DFT results

At the AM05 level, Pd (Fm-3m) shows a bulk modulus K of 207 GPa. As measured, it has a bulk modulus of 195.4 GPa (0 K, low-temperature limit). At the PBE+D3(BJ) level, zincblende cadmium(II) sulfide shows a bulk modulus K of 60 GPa. Experimentally, CdS (wurtzite, P63mc) has a bulk modulus of 62 GPa (298 K). According to CHGNet 0.3.0 (machine-learned potential), α-cristobalite germanium oxide has a bulk modulus K of 20 GPa. Measurements on GeO2 (amorphous) find a bulk modulus of 23 GPa. According to DFT-PBE, rocksalt zirconium mononitride has a bulk modulus K of 250 GPa. Measurements on it find a bulk modulus of 248 GPa. At the DFT-PBEsol level, tetragonal InBP2 (P-4m2) shows a bulk modulus K of 101 GPa. At the DFT (r2SCAN) level, orthorhombic GaAlAsSb (I2_12_12_1) shows a bulk modulus K of 63 GPa. At the optB88-vdW level, orthorhombic In2GaSb3 (Imm2) shows a bulk modulus K of 38 GPa. According to MACE-MPA-0 (machine-learned potential), rhombohedral TaNb2MoCo8 (R3m) has a bulk modulus K of 225 GPa. At the DFT-PBEsol level, orthorhombic ordered Sn0.375Si0.625 (Cmm2) shows a bulk modulus K of 68 GPa. At the GFN1-xTB (tight binding) level, fcc tin shows a bulk modulus K of 184 GPa. In experiments on Sn (white, I41/amd), the bulk modulus is 55 GPa. According to DFT-PBEsol, B2 ruthenium aluminide (Pm-3m) has a bulk modulus K of 219 GPa. Experiment gives it a bulk modulus of 208 GPa. According to PET-MAD-S 1.6 (machine-learned potential), rocksalt indium(III) nitride (Fm-3m) (fixed ScN cell) has a bulk modulus K of 326 GPa. Experiment gives unstrained InN (rocksalt, Fm-3m) a bulk modulus of 170 GPa. According to PET-MAD-S 1.6 (machine-learned potential), rhombohedral Y2Sc5N7 (R-3m) has a bulk modulus K of 175 GPa. At the DFT-PBEsol level, trigonal CdBeSSe (P3m1) shows a bulk modulus K of 63 GPa. According to PET-OMAD-S (machine-learned potential), rhombohedral Li2AuPtCd4 (R3m) has a bulk modulus K of 68 GPa. According to DFT (r2SCAN), Ti (Im-3m) has a bulk modulus K of 101 GPa. Experiment gives Ti (Im-3m) a bulk modulus of 89.6 GPa (β, adiabatic, just above the α-β transformation temperature). According to PET-OMat-S (machine-learned potential), tetragonal AlFeCo2 (P4/mmm) has a bulk modulus K of 182 GPa. According to MACE-MPA-0+D3(BJ) (machine-learned potential), SiTeO4 (Cmmm) has a bulk modulus K of 226 GPa. At the DFT (LDA) level, trigonal ordered In0.5Ga0.5Sb (P3m1) shows a bulk modulus K of 50 GPa. According to MACE-MPA-0 (machine-learned potential), tetragonal Ba2ZrSnO6 (P4/mmm) has a bulk modulus K of 138 GPa. According to PET-OMat-S (machine-learned potential), tetragonal TiCoNiSi2 (I-4m2) has a bulk modulus K of 168 GPa. According to rigid-ion Morse (force field), tetragonal Sr2ZrTiO6 (P4/mcc) has a bulk modulus K of 162 GPa. At the DFT-PBE level, tetragonal bismuth oxyselenide (Bi2O2Se) (I4/mmm) shows a bulk modulus K of 77 GPa. At the Tersoff (force field) level, hexagonal-diamond germanium (P6_3/mmc) shows a bulk modulus K of 76 GPa. Measurements on Ge (phase not stated) find a bulk modulus of 76.8 GPa (73 K, cubic, from single-crystal elastic constants).